| crystal | symmetry | system | theory | remark | result | observed |
|---|---|---|---|---|---|---|
| Pb5SSe2Te2 | R3m | - | DFT-HSE06 | - | computed energy gap 0.9 eV | - |
| ordered Si2.5Ge0.5C2 | I-4 | - | DFT-HSE06 | - | V/N 12 A^3/atom | - |
| Mg2SrH6 | P-31m | - | optPBE-vdW | - | GH 22.70 GPa; Hill-averaged Young's modulus 56.86 GPa; elastic tensor component C11 78.26 GPa; elastic tensor component C12 23.59 GPa; elastic tensor component C13 21.47 GPa | - |
| MgMn2Se2Te | Imm2 | - | PET-OMat-S (machine-learned potential) | not the ground state | minimum optical phonon frequency ω_min at the Γ point (imaginary modes negative) 50.48 1/cm | - |
| ScTlGeI6 | P312 | - | CAM-B3LYP | - | computed energy gap 5.6 eV | - |
| V3C2N | Immm | +1% biaxial strain in the (001) plane | DFT-PBEsol | - | V/N 9 A^3/atom | - |
| Ti2WTa2 | I4mm | - | PET-OMat-S (machine-learned potential) | without LO-TO splitting | highest phonon wavenumber at q = 0 (without LO–TO splitting) 224 1/cm | - |
| BaO | P6_3/mmc | at 6 GPa | DFT-PBEsol | without LO-TO splitting | highest phonon wavenumber at q = 0 (without LO–TO splitting) 307 1/cm | BaO (Fm-3m) at ambient pressure: highest zone-centre phonon = 146 cm⁻¹ (infrared TO mode) |
| NaLiAu2F8 | C2/m | +2.4% biaxial strain in the (001) plane | DFT-HSE06 | - | V/N 15 A^3/atom | - |
| Rh2YB2C | I4/mmm | - | DFT-PBEsol | - | formation enthalpy -0.6 eV/atom | - |
| NaK2Br3 | I4/mmm | - | PET-MAD-S 1.6 (machine-learned potential) | - | GH 9.97 GPa; Hill-averaged Young's modulus 24.96 GPa; elastic tensor component C11 29.29 GPa; elastic tensor component C12 15.32 GPa; elastic tensor component C13 5.21 GPa; elastic tensor component C33 41.21 GPa | - |
| TlKRb2Br4 | P2/m | - | N12 | - | computed direct band gap 3.842 eV | - |
| BeSe | P4/nmm | +1% uniaxial strain along [100], other dimensions held | HSE06+D3 | - | average nearest-neighbour interatomic distance 2.242 Å; minimum first-shell coordination distance d_min of Be 2.242 Å; longest center-to-vertex distance in the Be coordination polyhedron 2.251 Å | - |
| ZnIr2Ca2Si | P4mm | - | DFT-PBEsol | - | GH 42.55 GPa; Hill-averaged Young's modulus 104.6 GPa; elastic tensor component C11 154.3 GPa; elastic tensor component C12 46.07 GPa; elastic tensor component C13 35.78 GPa; elastic tensor component C33 75.17 GPa | - |
| Cu8Al | I4/mmm | - | DFT-PBEsol | - | elastic tensor component C33 198.3 GPa; elastic tensor component C44 95.21 GPa; Hill-averaged Poisson ratio 0.338; longitudinal wave speed cL in a polycrystal 5.297 km s⁻¹; polycrystalline shear wave velocity 2.622 km s⁻¹; ΘD (elastic) 386.9 K | - |
| Mo3TaTi2 | Cmmm | +1% uniaxial strain along [100] | r²SCAN+SOC | - | V/N 16 A^3/atom | - |
| Lu4PAsBi2 | P2/m | - | BEEF-vdW | - | V/N 26 A^3/atom | - |
| AlGa3In2P6 | P-4m2 | on the lattice of In2Ga3AlAs6 | LAK | - | computed direct band gap 1.484 eV | - |
| ScNaTe2 | R-3m | - | DFT-r2SCAN | - | formation enthalpy -1.4 eV/atom | - |
| Nb2C | P42/mnm | - | DFT-r2SCAN | - | average DOS within approximately ±0.2 eV of the Fermi level 0.499 states/eV per atom; direction-averaged Drude plasma frequency 4.898 eV; unscreened plasma energy in the basal plane 4.822 eV; c-axis unscreened plasma energy 5.047 eV; orientation-averaged ρλ product 10.94 10⁻¹⁶ Ω m²; ρλ perpendicular to the c-axis 11.27 10⁻¹⁶ Ω m² | - |
| ordered In0.25Al0.75P | Pmm2 | - | HISS | without LO-TO splitting | highest phonon wavenumber at q = 0 (without LO–TO splitting) 459 1/cm | - |
| ZnBeTeSe | Cc | - | DFT (LDA) | - | hole effective mass (harmonic mean over directions) 0.271 m₀; mixing energy relative to BeZnTe2 and BeZnSe2 in the I-42d structure 17.47 meV atom⁻¹ | - |
| C15 Cr2Nb | Fd-3m | -1.6% uniaxial strain along [001] | DFT-PBEsol | - | minimum optical phonon frequency ω_min at the Γ point (imaginary modes negative) 193.5 1/cm | - |
| CsKMg2As2 | P4mm | - | DFT (LDA) | - | electron effective mass m* 0.14 m₀ | - |